First-principles data

Formula  Space group  Case  Functional  Remark  Result  experiment
YCuTl5  P4/mmm  cell parameters taken from YCuIn5  HSE06  -  computed energy gap 0.00 eV  -
OsIr3  Cmmm  -  HSEsol+SOC  -  density of states N(E) averaged over approximately EF ± 0.2 eV 0.652 states/eV per atom; average band velocity magnitude at EF 7.454 10⁵ m/s  -
BaLu3  P4/mmm  -  LDA  -  density of states N(E) averaged over approximately EF ± 0.2 eV 1.659 states/eV per atom; average band velocity magnitude at EF 2.375 10⁵ m/s  -
CaAgZnSi2  I-4m2  +3% (001) biaxial strain, out-of-plane dimension fixed  PBEsol+SOC  -  density of states N(E) averaged over approximately EF ± 0.2 eV 0.227 states/eV per atom  -
LiGeNO  Pmmn  -  SCAN+rVV10  doubtful: the cell isn't fully relaxed  computed direct gap Eg,dir 2.491 eV  -
AgAlS2  P3m1  +3.38% shear deformation between [0001] and [11-20]  vdW-DF3-opt2  -  strain energy per atom 1.260 meV atom⁻¹; σ_shear 0.731 GPa  -
BaLaN4  C2  -  PET-OMAD-S (machine-learned potential)  -  K0 58 GPa  -
In2PBi  I-42d  -  HSE06  -  volume per atom 31.3 Å3/atom  -
WPt5  R32  -  EAM (force field)  -  isotropic shear modulus μ (Hill approximation) 43.49 GPa; isotropic Young's modulus in the Voigt–Reuss–Hill (VRH) scheme 122.7 GPa; C11 312.2 GPa; C12 218.7 GPa; C13 167.8 GPa; C33 331.3 GPa  -
Na3Mg2BiO6  C2/m  -  r2SCAN-L  -  computed direct gap Eg,dir 2.317 eV  -
RbIrSe2  R-3m  -  GAM  -  harmonic mean of the directional hole effective masses 0.919 m0  -
ordered Sc0.5In0.25Ga0.25N  R3m  -  LDA  -  volume per atom 10.9 Å3/atom  -
Zr5Ru3  P4/mmm  -2.25% uniaxial strain along [110]  PBEsol  -  density of states N(E) averaged over approximately EF ± 0.2 eV 0.696 states/eV per atom; strain energy per atom 4.593 meV atom⁻¹; uniaxial tensile stress (negative in compression) -3.589 GPa  -
MgAl2O4 spinel  Fd-3m  +1% uniaxial strain along [110]  HISS  -  computed direct gap Eg,dir 8.285 eV  -
KBaAs  F-43m  -  RPA@r2SCAN  -  formation enthalpy -0.92 eV atom⁻¹  -
ordered Hg0.5Zn0.5C2N2S2  I-4  -  r2SCAN+SOC  -  volume per atom 20.3 Å3/atom  volume 19.51 Å³/atom (293 K, diffraction)
Pb3Si4Ge7  R3m  -  PET-MAD-S 1.6 (machine-learned potential)  -  formation enthalpy 0.20 eV atom⁻¹  -
Ag2CdSnTe4  I-42m  -  HSE06  -  me* 0.07 m0  -
Ta2Zr5  I4/mmm  -  r²SCAN  -  density of states N(E) averaged over approximately EF ± 0.2 eV 1.380 states/eV per atom  -
chalcopyrite BeSiN2  I-42d  at 5 GPa  HSE06  -  computed direct gap Eg,dir 4.892 eV  -
BaMg3Te4  Pm-3m  -  HSE06  -  computed energy gap 0.50 eV  -
V5Au  Cmmm  -  optB88-vdW  -  density of states N(E) averaged over approximately EF ± 0.2 eV 0.962 states/eV per atom  -
B2NP  P-4m2  at 4 GPa  PET-OMAD-S (machine-learned potential)  -  lattice thermal conductivity at 300 K, averaged over x, y and z 105.7 W/(m·K); lattice contribution to the thermal conductivity normal to the c axis at 300 K 108.1 W/(m·K); c-axis component of the lattice thermal conductivity tensor at 300 K 100.8 W/(m·K); mean κ_lat of the monoisotopic crystal at T = 300 K 112.8 W/(m·K)  -
wurtzite BeSe  P6_3mc  ε_biax = +1.5% in the (11-20) plane  PBEsol on HSE06 bands+SOC  doubtful  direction-averaged μe at 300 K 191.1 cm2/V·s; electron mobility μn (avg. in strained plane, T = 300 K) 233.5 cm2/V·s; μe,⊥(300 K) along the strain-plane normal 106.4 cm2/V·s; mobility of holes along the normal to the strained plane at T = 300 K 497.3 cm2/V·s  -